Computed values

MgCd5Se2Te4 (P3m1) was studied in r²SCAN, where its formation energy equals -0.69 eV/atom.

Cu₂CoS₃ (Pmmn, No. 59) was studied in PBEsol+DMFT, where its calculated band gap equals 0.00 eV.

Within GGA-PBEsol, Sc₂Cu₂Al (Immm, No. 71) is found to have a formation energy of -0.36 eV/atom.

U₃Si (I4/mmm, No. 139) was studied in r²SCAN, where its formation energy equals -0.24 eV/atom. Experimentally, U3Si (I4/mcm) has a formation enthalpy of -22 kcal/mol (298 K).

Within r²SCAN, Cd3Zn2Se2Te3 (R3m) is found to have a formation energy of -0.63 eV/atom.

Within PET-OMat-S (machine-learned potential), Mn₄Al₃ (I4/mmm, No. 139) (remark: without LO-TO splitting) is found to have a highest zone-center phonon of 401 cm-1.

Within TASK, Co3P4 (Immm) is found to have a density of states within about 0.2 eV of the Fermi level of 0.590 states/eV per atom.

Within HSE, MgZn₆Te₇ (R3m, No. 160) ((112̄0) biaxial strain, ε∥ = +2.25%, ε⊥ = 0) is found to have a calculated smallest direct gap of 1.984 eV.

RbCuGaF₆ (P312, No. 149) was studied in HSE, where its largest spin moment on one atom equals 0.786 μB.

Within rigid-ion Morse (force field), Mg₃NiO₄ (Cmmm, No. 65) is found to have a volume of 9.4 Å³/atom.

HfPt2Ni (I4/mmm) was studied in r²SCAN, where its density of states within about 0.2 eV of the Fermi level equals 0.516 states/eV per atom, its mean Fermi velocity equals 3.745 10⁵ m/s, its shear modulus (Hill average) equals 94.73 GPa, its Young's modulus (Hill average) equals 249.8 GPa, its elastic constant C11 equals 302.8 GPa and its elastic constant C12 equals 189.2 GPa.

CrPt₄Au₃ (I4/mmm, No. 139) was studied in r²SCAN, where its magnetic moment equals 0.45 μB/atom.

Within PET-MAD-S 1.6 (machine-learned potential), Pt₂BiN₃ (P2₁, No. 4) is found to have a formation energy of 0.64 eV/atom.

Fe₃Ni (P2/m, No. 10) was studied in GGA-PBEsol, where its shortest distance from Ni to its first shell of neighbours equals 2.423 Å and its longest distance from Ni to its first shell of neighbours equals 2.443 Å.

Within r²SCAN, MgErIr4 (F-43m) is found to have a formation energy of -0.66 eV/atom.

Ba₃Ag₃AuIn₂ (Cm, No. 8) (-1% (100) biaxial strain) was studied in r²SCAN, where its calculated band gap equals 0.00 eV.

Within SevenNet-0 (machine-learned potential), theta-Al2Cu (I4/mcm) (+1.2% biaxial strain in the (100) plane) is found to have an energy relative to the unstrained cell of 0.729 meV/atom and a mean in-plane stress, positive in tension of 0.630 GPa.

Within MACE-MPA-0 (machine-learned potential), Mo₃Al₃Co₂ (Pmm2, No. 25) (remark: without LO-TO splitting) is found to have a highest zone-center phonon of 285 cm-1.

Mg₃CdBeSeTe₄ (Cm, No. 8) was studied in GGA-PBEsol, where its lowest optical phonon at the zone centre (negative if imaginary) equals 30.43 cm⁻¹.

Within SevenNet-0+D3(BJ) (machine-learned potential), Sr2Ca2SbBiO (I4mm) is found to have a formation energy of -1.68 eV/atom.

Pd₂MnGa (Fm3̄m, No. 225) (under an applied pressure of 20 GPa) was studied in r²SCAN, where its volume equals 13.2 Å³/atom.

CsNaLiSb (P2₁/m, No. 11) was studied in LDA, where its electron effective mass equals 0.17 m_e.

Within MACE-MPA-0 (machine-learned potential), body-centered cubic Mo is found to have a volume of 15.6 Å³/atom. As measured, Mo (Im-3m) has a volume of 15.59 Å³/atom (diffraction).

Within r2SCAN+rVV10, HfVS3Se (Pm) is found to have a lattice constant a of 5.903 Å, a lattice constant b of 3.488 Å, a lattice constant c of 6.050 Å, a density of 5.394 g/cm³, a mean distance to the nearest neighbour of 2.445 Å and a β of the conventional cell of 90.20 °.

Within PET-OMat-S (machine-learned potential), Co₃CuAl₄ (P2/m, No. 10) (ε_[001] = +2.4%, uniaxial) is found to have a volume of 12.4 Å³/atom.

Sc₆Co₃AsP₂ (C2, No. 5) was studied in r2SCAN+SOC, where its density of states within about 0.4 eV of the Fermi level equals 0.657 states/eV per atom.

ScAg₂O₄ (I4₁/a, No. 88) (-2% (001) biaxial strain) was studied in PET-OMat-S (machine-learned potential), where its energy relative to the unstrained cell equals 7.402 meV/atom and its mean in-plane stress, positive in tension equals -5.110 GPa.

Within r²SCAN, La2PtAs2 (P63/mmc) (-3% biaxial strain in the (0001) plane) is found to have a lattice constant a of 4.244 Å, a lattice constant c of 15.82 Å, a density of 8.383 g/cm³, a mean distance to the nearest neighbour of 2.816 Å, a shortest distance from La to its first shell of neighbours of 3.060 Å and a longest distance from La to its first shell of neighbours of 3.241 Å.

Within HSE06+D3(BJ), TiZr₃S₄Se₄ (P3m1, No. 156) is found to have a calculated smallest direct gap of 1.045 eV.

Within r²SCAN, AgZn₂GaS₄ (Fmm2, No. 42) is found to have a volume of 20.5 Å³/atom.

As2S2Se (R-3m) was studied in LDA, where its formation energy equals -0.20 eV/atom.

Within SCAN, Hf₂V₂SiGe (I4mm, No. 107) (remark: doubtful: it includes the strain energy of another functional's geometry) is found to have a formation energy of -0.71 eV/atom.